First-principles data

At the MEAM (force field) level, rock-salt TiN in Fm$\bar{3}$m (under uniaxial strain of +1% in the [001] direction) shows a mean atomic volume of 10 Å^3/atom. Experimentally, unstrained TiN (Fm-3m) has a volume of 9.51 Å³/atom (diffraction).